Formula  Space group  System  Method  Remark  Result  expt.
trigonal C₂NTa₆  P312  -  PBE  -  volume 14 Å^3/atom  -
SnO  -  sheet, +1% biaxial strain in its plane  PBEsol  -  E_vac − E_VBM 5.4 eV  -
rhombohedral BiFeO3  R3c  at 6 GPa  PET-OMat-S (machine-learned potential)  -  volume 12 Å^3/atom  BiFeO3 (R3c) at ambient pressure: volume 12.40 Å³/atom (10 K, diffraction)
rhombohedral AlIn₄P₅  R3m  in the In₄AlAs₅ lattice  PBEsol0  -  calculated minimum direct band gap 1.525 eV  Al0.2In0.8P (P63mc): band gap 1.8 eV (nanostructure, 300 K, broad cathodoluminescence peak assigned to the shell)
AgCrHfS4  P2/m  +0.8% uniaxial strain along [100]  HSE03  -  net magnetic moment μ 0.4 Bohr magnetons per atom  -
orthorhombic AsB₄P₂Sb  Pmm2  -  PBEsol  -  reciprocal of the direction-averaged inverse hole effective mass 0.264 m_0; GH 126.2 GPa; Young's modulus (Voigt–Reuss–Hill average) 292.4 GPa; ν (Hill average) 0.158; empirically estimated Vickers hardness 19.06 GPa  -
orthorhombic AsClFe  Pmn2₁  7.5 GPa  PBE  -  lowest zone-center optical phonon frequency (negative if imaginary) 137.0 cm⁻¹  -
trigonal Co₂Nb₂Ni₂O₉  P3̄c1  -  r²SCAN  -  maximum local spin moment 2.640 μ_B  -
rhombohedral AlB₄N₅  R3m  -  PBE  -  reciprocal of the direction-averaged inverse hole effective mass 0.977 m_0  -
CuAl2  I4/mmm  -  revPBE  -  density of states within about 0.2 eV of the Fermi energy 0.342 states/eV per atom; Fermi velocity averaged over the Fermi surface 11.42 10⁵ m/s  -
trigonal Al₆Cu₂Ni  P3̄m1  -  PBEsol  -  calculated band-gap energy 0.0 eV  -
tetragonal Cu₂GaMnTe₄  I4̄  -  PET-OMat-S (machine-learned potential)  -  bulk modulus K 48 GPa  -
monoclinic CHf₄P₅Zr₂  Cm  -  r²SCAN  -  volume 17 Å^3/atom  -
orthorhombic Ba₂O₉SrTi₃  Cmmm  uniaxial strain ε = +1.6% along [100]  rigid-ion Morse (force field)  -  volume 13 Å^3/atom  -
Ge2SSe  Amm2  -  LDA  -  E_form -0.2 eV per atom  -
orthorhombic O₈PbRu₃  Cmmm  -  GFN1-xTB (tight binding)  -  bulk modulus K 84 GPa  -
Li3Cu4NbO8  C2/m  +2.4% uniaxial strain along [001], other dimensions held  PBEsol  -  net magnetic moment μ 0.1 Bohr magnetons per atom  -
Ti2Mo2CN3  P3m1  -1% uniaxial strain along [0001]  PBE  -  volume 10 Å^3/atom  -
trigonal In₈SSe₆W  P3m1  -  rVV10  -  volume 29 Å^3/atom  -
AuCu5I6  P3m1  +2% biaxial strain in the (11-20) plane  PBEsol  doubtful  elastic strain energy 4.531 meV/atom  -
cubic Ge₃N₄  I4̄3d  -  r2SCAN+D3(BJ)  -  mean electronic dielectric constant ε∞ 5.346  -
trigonal AlAsGa₃N₃  P3m1  -  PET-OMAD-S (machine-learned potential)  -  volume 13 Å^3/atom  -
Cs6NiCdO2  P-6m2  -1.5% biaxial strain in the (10-10) plane  PBE  -  average in-plane stress (σxx + σyy)/2 (tensile > 0) -0.250 GPa  -
hexagonal Cd₅Cu₅Sr₂  P6̄m2  -  SevenNet-l3i5 (machine-learned potential)  -  volume 21 Å^3/atom  -